Calculated properties

SnGe2Si (space group Cm), Cm order with 50% unlike pairs | LDA | volume: 23.8 A^3/atom
Al2GaF9 (space group P4/mmm) | SevenNet-l3i5 (machine-learned potential) | volume: 12.7 A^3/atom
tetragonal RuTa, +1.2% uniaxial strain along [100] | PBE | volume: 16.0 A^3/atom; vs experimental value: unstrained RuTa (P4/mmm): volume 15.96 Å³/atom (diffraction)
Fe2PtNi9 (space group P4/mmm), +1.5% biaxial strain in the (100) plane | EAM (force field) | volume: 11.3 A^3/atom
B2 ScRu (space group Pm-3m), at 16 GPa | PBE | volume: 15.1 A^3/atom; vs experimental value: ScRu (Pm-3m) at ambient pressure: volume 16.43 Å³/atom (diffraction)
fcc aluminium | r2SCAN+D3(BJ) | volume: 15.6 A^3/atom; vs experimental value: volume 16.60 Å³/atom (diffraction)
SnC3 (space group P-6m2) | PET-OMat-S+D3(BJ) (machine-learned potential) | volume: 15.5 A^3/atom
RbCs2AsBr6 (space group Fm-3m), +0.5% biaxial strain in the (001) plane | r2SCAN | volume: 40.6 A^3/atom
LiCl (space group P63mc) | MACE-MPA-0+D3(BJ) (machine-learned potential) | volume: 20.2 A^3/atom; vs experimental value: LiCl (Fm-3m): volume 17.00 Å³/atom (diffraction)
rock salt zirconium mononitride | rev-vdW-DF2 | volume: 12.0 A^3/atom; vs experimental value: volume 11.99 Å³/atom (diffraction)
SbNbTe5 (space group Pm) | PET-OMat-S (machine-learned potential) | volume: 51.8 A^3/atom
SnCoH3 (space group Cmcm) | MACE-MPA-0 (machine-learned potential) | volume: 11.9 A^3/atom
NiPtRuSi6 (space group P3m1) | LDA | volume: 14.3 A^3/atom
monoclinic LiVO3 (space group C2/c), -3% uniaxial strain along [001] | PBEsol | volume: 11.4 A^3/atom
TaHfN (space group Pmn2_1), Pmn21 order with 50% unlike pairs | r2SCAN | volume: 14.1 A^3/atom
AgGaO2 (space group P3m1) | MACE-MPA-0 (machine-learned potential) | volume: 13.9 A^3/atom; vs experimental value: AgGaO2 (Pna21): volume 13.59 Å³/atom (293 K, diffraction)
CsCl-type RbBr (space group Pm-3m) | PET-OMAD-S (machine-learned potential) | volume: 33.8 A^3/atom; vs experimental value: RbBr (Fm-3m): volume 40.65 Å³/atom (diffraction)
Ti2Zr3Hf3O16 (space group C2) | PBE | volume: 11.2 A^3/atom
Y3Sc2InN6 (space group P3m1) | PET-OMat-S+D3(BJ) (machine-learned potential) | volume: 13.0 A^3/atom
BaTiO3 (barium titanium oxide) (space group Amm2), +1% uniaxial strain along [010] | MACE-MPA-0 (machine-learned potential) | volume: 13.6 A^3/atom; vs experimental value: unstrained BaTiO3 (Amm2): volume 12.87 Å³/atom (diffraction)
trigonal Se (space group P3121) | PBE | volume: 29.6 A^3/atom; vs experimental value: volume 27.26 Å³/atom (diffraction)
W4Ti (space group C2/m) | EAM (force field) | volume: 16.2 A^3/atom
Cd4S2SeTe (space group Pm), at 2 GPa | PET-OMAD-S (machine-learned potential) | volume: 26.8 A^3/atom
D03 AlCu3 (space group Fm-3m), at 12 GPa | MACE-MPA-0 (machine-learned potential) | volume: 11.6 A^3/atom
Zn2PI (space group P3m1) | PET-OMAD-S (machine-learned potential) | volume: 25.1 A^3/atom
MnLaSi2 (space group Cmcm), -1% biaxial strain in the (100) plane | PET-OMat-S (machine-learned potential) | volume: 18.3 A^3/atom; vs experimental value: unstrained MnLaSi2 (Cmcm): volume 18.86 Å³/atom (293 K, diffraction)
In2AlN3 (space group Cmc21) | PBE | volume: 14.0 A^3/atom
wurtzite gallium(III) nitride (space group P6_3mc) | SCAN | volume: 11.4 A^3/atom; vs experimental value: volume 11.52 Å³/atom (diffraction)
marcasite-type osmium diphosphide (space group Pnnm), -2% uniaxial strain along [100] | r2SCAN | volume: 14.7 A^3/atom; vs experimental value: unstrained OsP2 (Pnnm): volume 14.64 Å³/atom (diffraction)
SnCdCu2Te2S2 (space group Fmm2), +2% biaxial strain in the (001) plane | AM05 | volume: 25.5 A^3/atom
CoYTeSe (space group P3m1) | PBEsol | volume: 20.5 A^3/atom
BiAuNa4S4 (space group C2/m) | PET-MAD-S 1.6 (machine-learned potential) | volume: 24.5 A^3/atom